Within r²SCAN, M-fergusonite dysprosium tantalate (at 300 K) is found to have a 3rd-order/2nd-order force ratio in percent for thermal displacements with classical statistics of 14, a 100 × τ_4ph⁻¹/τ_total⁻¹ for heat-carrying modes of 5 and a percentage contribution of tunneling to thermal conductivity of 7.
Within r²SCAN with spin–orbit coupling, conduction electrons in Al3BN4 (Cm) is found to have a maximum PF/τ at 300 K with a Seebeck coefficient of at least 100 μV/K in magnitude of 3.5 ×10¹⁰ W/(m K² s) and a maximum PF/τ at 600 K with a Seebeck coefficient of at least 100 μV/K in magnitude of 23 ×10¹⁰ W/(m K² s).
Within r²SCAN+rVV10 and r²SCAN, CuCdAlTe3 (Cm) is found to have a dimensionless Fröhlich coupling strength for electrons of 0.214, an electron-polaron binding energy Eb of 5.2 meV, a polaron mass for electrons of 0.13 m₀, a dimensionless Fröhlich hole–phonon coupling constant of 0.411, a polaron binding energy Ep (holes) of 10 meV and a hole polaron effective mass of 0.38 m₀.
MgRh6P4 (P-6m2) was studied in r²SCAN, where its volume equals 13.7 Å3/atom. In the lab, it shows a volume of 13.69 Å³/atom (diffraction).
antimony trisulfide (R-3m) was studied in HSE06 with spin–orbit coupling, where its Seebeck coefficient α at 600 K without doping equals -178 μV K⁻¹ and its Seebeck coefficient α at 900 K without doping equals -90 μV K⁻¹.
Within r²SCAN with spin–orbit coupling, p-type conduction in NaBa4Bi3O12 (Im-3m) (remark: The undoped crystal's own electrons and holes change the coefficient by 10 μV/K or more up to 10¹⁸ per cm³ at 900 K, and the second set's often at heavier doping and lower temperature too. Those values hang on the gap, and on giving electrons and holes the same relaxation time. r2SCAN usually makes a gap too narrow. HSE06 gives these bands a gap of 2.13 eV) is found to have a Seebeck coefficient at 300 K and a carrier concentration of 1e+18 cm⁻³ of 738 μV K⁻¹, a Seebeck coefficient at 300 K and a carrier concentration of 1e+19 cm⁻³ of 540 μV K⁻¹, a Seebeck coefficient at 300 K and a carrier concentration of 1e+20 cm⁻³ of 344 μV K⁻¹ and a Seebeck coefficient at 300 K and a carrier concentration of 1e+21 cm⁻³ of 158 μV K⁻¹.
silver indium sulfide (R-3m) was studied in r²SCAN with spin–orbit coupling (remark: The undoped crystal's own electrons and holes change the coefficient by 10 μV/K or more up to 10¹⁹ per cm³ at 600 K and up to 10²⁰ at 900 K, and the second set's often at heavier doping and lower temperature too. Those values, of which some even have their sign reversed, hang on the gap, and on giving electrons and holes the same relaxation time. r2SCAN usually makes a gap too narrow. HSE06 gives these bands a gap of 0.90 eV), where its intrinsic carrier concentration at 300 K equals 4.1e+16 per cm³, its intrinsic carrier concentration at 600 K equals 4.5e+18 per cm³ and its intrinsic carrier concentration at 900 K equals 2.6e+19 per cm³.
Within r²SCAN+U, Na2TiCl4 (Pbam) (at 300 K) is found to have a phonon thermal conductivity (κph) of 1.2 W/m-K, a κ_lat without phonon-isotope scattering of 1.2 W/m-K, a lattice contribution to the thermal conductivity with 100 nm grains of 1.1 W/m-K, a lattice component of thermal diffusivity of 0.72 mm²/s, a constant-volume heat capacity of 1.72 MJ/(m³ K) and a heat-capacity-weighted anharmonic phonon linewidth as a percentage of frequency of 5.8.
Within r²SCAN, ν-dysprosium borate (at 600 K) is found to have an a-axis lattice thermal conductivity of 2.0 W/m-K, a LTC along the b-axis of 1.9 W/m-K and a lattice part of the thermal conductivity along c of 2.0 W/m-K.
Ba5Os3O15Cl (P63cm) was studied in r²SCAN and HSE06, where its elastic stiffness C11 equals 93.0 GPa, its elastic stiffness C12 equals 39.9 GPa, its elastic stiffness C13 equals 37.6 GPa, its elastic stiffness C33 equals 86.5 GPa and its elastic stiffness C44 equals 21.4 GPa.
Within r²SCAN+rVV10, TeSe (P1) (at 300 K) is found to have an a-axis lattice thermal conductivity of 1.3 W/m-K, a LTC along the b-axis of 1.1 W/m-K and a lattice part of the thermal conductivity along c of 2.5 W/m-K.
Within r²SCAN+U, Co(VO)2(PO4)2 (P21/c) (at 600 K) is found to have a κL along a in a single 100 nm grain of 2.5 W/m-K, a lattice thermal conductivity along the b axis within a single 100 nm grain of 2.4 W/m-K and a lattice thermal conductivity along the c axis within a single 100 nm grain of 2.1 W/m-K.
R-niobium pentoxide was studied in r²SCAN, where its low-frequency dielectric constant equals 21.7. Measurements on Nb2O5 (amorphous) find a static permittivity of 41.4 (ac value).
Holes in Mg2(PO4)Cl (Pna21) was studied in r²SCAN with spin–orbit coupling (remark: The holes are so heavy that they may hop rather than move in bands, which the calculation assumes), where its Seebeck coefficient at 900 K and a carrier concentration of 1e+18 cm⁻³ equals 882 μV K⁻¹, its Seebeck coefficient at 900 K and a carrier concentration of 1e+19 cm⁻³ equals 684 μV K⁻¹, its Seebeck coefficient at 900 K and a carrier concentration of 1e+20 cm⁻³ equals 485 μV K⁻¹ and its Seebeck coefficient at 900 K and a carrier concentration of 1e+21 cm⁻³ equals 285 μV K⁻¹.
Within r²SCAN+rVV10, FeNbTe3 (P21/m) (remark: may be too low, without LO-TO splitting) is found to have a highest phonon frequency ω_max of 272 1/cm.
Within r²SCAN, Y2Zn17 (R-3m) is found to have a (1/ρ)(dρ/dT) at 300 K of 0.35 % per K, a resistivity ρ at T = 77 K of 2.9 μΩ cm, a 8 nm wire resistivity at 300 K along the best of three axes of 37 μΩ cm, a current-weighted electron mean free path at 300 K of 12 nm, a Drude momentum relaxation time at 300 K of 15 fs and an electronic thermal conductivity LσT at 300 K (Wiedemann–Franz) of 44 W/m-K.